DFT results

ordered W₀.₅Mo₀.₅O₃ in Amm2, orthorhombic, biaxially strained by -1.5% in the (001) plane | vdW-DF-C09 | V/N 12.0 Å^3/atom
ZnTaSbO₆ in F-43m, cubic | HSE03 | theoretical band-gap energy 0.51 eV
HfVC in P3m1, on the lattice of TaVC | GGA-PBE | average nearest-neighbor distance 2.094 Å | ⟨d⟩ from the Hf site to its 3 NNs 2.230 Å
ScB₅N₆ in P-6m2, hexagonal | r²SCAN+D3(BJ) | density ρ 2.482 g/cc | average nearest-neighbor distance 1.584 Å | cell length a 2.743 Å | lattice parameter c 18.79 Å | ⟨d⟩ from the Sc site to its 3 NNs 1.584 Å
AlNbO₄ in P-4m2, tetragonal | LDA | theoretical band-gap energy 2.15 eV
Mg2Cd4S3Se3 in P3m1, at 8 GPa | r²SCAN | V/N 23.4 Å^3/atom
hcp Si in P6₃/mmc, hexagonal | optB88-vdW | V/N 15.6 Å^3/atom; vs measured: Si (Fd-3m): volume = 20.02 Å³/atom (300 K, diffraction)
BaBeTe2 in P3m1 | GGA-PBEsol (remark: without LO-TO splitting) | top zone-centre optical mode 432 1/cm
ordered AlP₀.₇₅As₀.₂₅ in Cm, monoclinic, -3.6% axial strain in the [010] direction | MACE-MPA-0 (machine-learned potential) | total energy per atom referenced to zero strain 10.41 meV per atom | tension-positive uniaxial stress -4.347 GPa
Zr₂Rh₄AlSb in R-3m, rhombohedral | MACE-MPA-0 (machine-learned potential) | lowest zone-centre optic mode frequency (negative when imaginary) 15.39 1/cm
ordered LuGa₀.₅Al₀.₅O₃ in R3, rhombohedral | HSE | theoretical band-gap energy 6.01 eV
ordered Cd₀.₅Zn₀.₅O in P-6m2, hexagonal | GGA-PBE (remark: doubtful) | electronic DOS in a window of about ±0.2 eV centered on the Fermi energy 0.019 states/eV per atom
ordered Mg₀.₅Cd₀.₅WO₄ in P2, monoclinic, +2.4% axial strain in the [001] direction | GGA-PBE | theoretical min. direct gap 3.088 eV
Zr₂Ta₂TiSe₁₀ in P3m1, trigonal | vdW-DF-cx | formation enthalpy -1.11 eV atom⁻¹
InBPAs in Pmm2, orthorhombic | GGA-PBEsol | formation enthalpy 0.13 eV atom⁻¹
bcc K | GGA-PBE | C44 2.69 GPa | Poisson's ratio νH in the Hill approximation 0.349; vs measured: C44 = 1.9 GPa (cubic, single crystal, 298 K, adiabatic), Poisson's ratio = 0.35 (bcc, polycrystal, derived from measured elastic moduli)